Compound & Symmetry & System & Method & Result & experimental value \\
\hline
coloradoite (mercury telluride) & - & -2.4% (001) biaxial strain & WC & volume 34.3 Å³/atom & unstrained HgTe (F-43m): volume = 33.50 Å³/atom (diffraction) \\
triclinic InAlCdGeSbAs$_3$ & No. 1 & - & DFT (LDA) & shear modulus (Hill average) 31.05 GPa; Young's modulus (Hill average) 79.68 GPa; highest zone-centre vibration of the computed cell 345.9 cm⁻¹; energy of mixing from CdIn2GeSbAs3 and CdAl2GeSbAs3 in the Cm structure -0.834 meV/atom; Poisson's ratio (Hill average) 0.283; longitudinal speed of sound in a polycrystal 4.362 km/s & - \\
VCo2Zn & Fm-3m & - & PBEsol+DMFT & largest lasting moment of a d shell in the paramagnet 0.387 μB; largest instantaneous moment of a d shell 1.861 μB; mass enhancement of the quasiparticles 1.672 & - \\
cubic boron arsenide & - & uniaxial strain ε = -3% along [001] & hybrid DFT (HSE06) & calculated smallest direct gap 3.742 eV; energy relative to the unstrained cell 10.24 meV/atom; uniaxial stress, positive in tension -7.948 GPa & unstrained BAs (zinc blende, F-43m): smallest direct gap = 4.12 eV (300 K, spectroscopic ellipsometry) \\
CaMg2ZnBi2N6 & P1 & - & r²SCANh+SOC & calculated band gap 1.23 eV & - \\
cubic AlGaCu & No. 216 & - & DFT (r2SCAN) & resistivity at 300 K 4.8 μΩ cm & - \\
monoclinic AgCuB$_2$S$_2$Se$_2$ & No. 5 & - & PET-OMat-S (machine-learned potential) & highest zone-centre vibration of the computed cell 624.7 cm⁻¹; energy of mixing from CuBSSe and AgBSSe in the I212121 structure 26.82 meV/atom & - \\
rhombohedral InYH$_6$ & No. 166 & - & RPA@r²SCAN & formation energy 0.17 eV/atom & - \\